tetragonal SrTiO3 (I4/mcm), Na substituting for Ti, 1 in 8
functional: HSEsol
calculated maximum gap around the Fermi energy: 2.728 eV
calculated E_gap (HOMO-LUMO): 0.000 eV
cell spin magnetic moment: 3 μB
largest atomic spin magnetic moment: 0.351 μB
experimental value: undoped SrTiO3 (I4/mcm): band gap = 3.2 eV (single crystal, 4.2 K, spectroscopic ellipsometry)

trigonal SrLaPt2As2 (11-20) (No. 164), film thickness 8.6 Å
functional: HSE
remark: doubtful: it includes the strain energy of another functional's geometry
E_surf: 1.15 J m⁻²